| Compound | Symmetry | System | Method | Remark | Result | observed |
|---|---|---|---|---|---|---|
| Ca3MgO | Pm-3m | - | PET-OMAD-S (machine-learned potential) | - | incompressibility 44 GPa | - |
| Ti3In | I4/mmm | - | r²SCAN | - | density 5.961 g/cm³; average nearest-neighbour interatomic distance 2.865 Å; lattice constant a 4.052 Å; cell length c 8.771 Å; smallest separation between any indium atom and another atom 2.865 Å | - |
| tetragonal BaO2 | I4/mmm | - | r²SCAN | - | atomic volume 16.6 A^3/atom | volume = 16.33 Å³/atom (diffraction) |
| ScCo2BSi | I4mm | - | HSE | - | atomic volume 11.5 A^3/atom | - |
| ZrRuIrAl | F-43m | - | HSE | - | wavenumber of the lowest-lying optical phonon at the Brillouin zone centre (negative if imaginary) 197.9 1/cm | - |
| SrGe2Br5Cl | Cm | - | r²SCAN | without LO-TO splitting | highest optical phonon frequency at Γ 190 1/cm | - |
| Hf3SnS8 | P-3m1 | - | r2SCAN+D3(BJ) | - | E_mix (ref. HfS2 and SnS2, both P-3m1) 46.26 meV per atom | - |
| MgGd3O | R-3m | - | optB88-vdW+U | - | magnetic moment per atom 0.00 μB per atom | - |
| PF5 | P63/mmc | at 1 gigapascals | HSE06+D3 | - | wavenumber of the lowest-lying optical phonon at the Brillouin zone centre (negative if imaginary) 42.91 1/cm | - |
| SrAl2S4 | I422 | in the unit cell of BaAl2S4 | evGW@r2SCAN | - | computed lowest direct bandgap 5.784 eV | - |
| W2IrNi | Pmm2 | - | MACE-MPA-0 (machine-learned potential) | - | Hill-averaged shear modulus GH 117.8 GPa; Young's modulus E in the Hill approximation 313.7 GPa; ν_VRH 0.331; polycrystalline longitudinal sound velocity 5.090 km/s; polycrystalline transverse sound velocity 2.558 km/s; θD^el 352.2 K | - |
| Al5N2As2Sb | R3m | - | GGA-PBEsol | doubtful | N(E) within ~0.2 eV of EF 0.189 states/eV per atom | - |
| ReNCl4 | I4 | at 4 GPa | DFT-LDA | without LO-TO splitting | highest optical phonon frequency at Γ 980 1/cm | - |
| HfTiTe4 | I-4m2 | - | DFT-LDA | - | E_form -0.54 eV/atom | - |
| SrZnO2 | Cmcm | - | HSE | - | computed VBM–CBM gap 3.77 eV | SrZnO2 (Pnma): band gap = 3.95 eV (nanostructure, optical absorption edge) |
| ordered Sc0.8Al0.2N | Immm | - | HSE | - | computed lowest direct bandgap 1.841 eV | - |
| Ni5Al | Cmmm | -4.5% uniaxial strain along [001], other dimensions held | MACE-MPA-0 (machine-learned potential) | - | wavenumber of the lowest-lying optical phonon at the Brillouin zone centre (negative if imaginary) 168.9 1/cm | - |
| Ga5AlP4As2 | P3m1 | ε_[11-20] = -2%, uniaxial | PET-OMat-S (machine-learned potential) | without LO-TO splitting | highest optical phonon frequency at Γ 431 1/cm | - |
| TiFe2Cr | P4/mmm | - | r²SCAN | doubtful | density 6.844 g/cm³; average nearest-neighbour interatomic distance 2.528 Å; lattice constant a 2.931 Å; cell length c 5.974 Å; mean distance d_avg of the 13 nearest atoms from the Fe site 2.690 Å | - |
| TaCo2B4 | Immm | - | r²SCAN | - | wavenumber of the lowest-lying optical phonon at the Brillouin zone centre (negative if imaginary) 171.2 1/cm | - |
| AgIn2AlF6 | Fm-3m | - | PET-MAD-S 1.6 (machine-learned potential) | doubtful: the cell is unstable against strain in DFT | second-order elastic constant C11 87.19 GPa; second-order elastic constant C12 54.36 GPa; second-order elastic constant C44 -2.36 GPa | - |
| YP2 | P6/mmm | - | MACE-MPA-0 (machine-learned potential) | - | atomic volume 18.6 A^3/atom | - |
| Rh2CuAl4 | P4/mmm | - | GGA-PBEsol | - | incompressibility 153 GPa | - |
| TiSiC2 | R3m | +1% uniaxial strain along [0001], other dimensions held | r²SCAN | - | E_strain 1.353 meV per atom; uniaxial stress (+ tensile, − compressive) 3.816 GPa | - |
| HgIn2TeSe3 | Cm | - | r2SCAN+D3(BJ) | doubtful | hole effective mass mh* harmonically averaged over directions 0.261 m_0 | - |
| wurtzite-derived Zn2PN3 | - | +1% isotropic strain within the (010) plane | GGA-PBEsol | - | E_strain 2.321 meV per atom; average of the two in-plane principal stresses (tension taken as positive) 3.557 GPa | - |
| ordered Sc0.4In0.2Al0.4N | R-3m | - | GGA-PBEsol | doubtful: the k-mesh, or the interpolation on it, may be too coarse | average κL at 300 K 11.09 W/(m·K); c-axis lattice thermal conductivity at 300 K 6.151 W/(m·K); κl,avg (300 K, no isotope scattering) 11.10 W/(m·K) | - |
| HfV2N | P4/nmm | - | PET-OMat-S (machine-learned potential) | - | Hill-averaged shear modulus GH 81.46 GPa; Young's modulus E in the Hill approximation 215.3 GPa; second-order elastic constant C11 332.6 GPa; second-order elastic constant C12 157.0 GPa; second-order elastic constant C13 128.1 GPa; second-order elastic constant C33 319.4 GPa | - |
| BaIn2O4 | I41/amd | in the unit cell of BaAu2O4 | r2SCAN+D3(BJ)-ATM | - | static dielectric constant ε0 10.3 | - |
| TaAl2 | P4/mmm | - | HSE | doubtful: it includes the strain energy of another functional's geometry | E_form 0.01 eV/atom | - |
| HfWTi2Si4 | Pmm2 | - | SevenNet-l3i5 (machine-learned potential) | - | wavenumber of the lowest-lying optical phonon at the Brillouin zone centre (negative if imaginary) 81.88 1/cm | - |
| NaHSe | P21/m | - | GGA-PBEsol | - | effective mass of electrons 0.26 m_0 | - |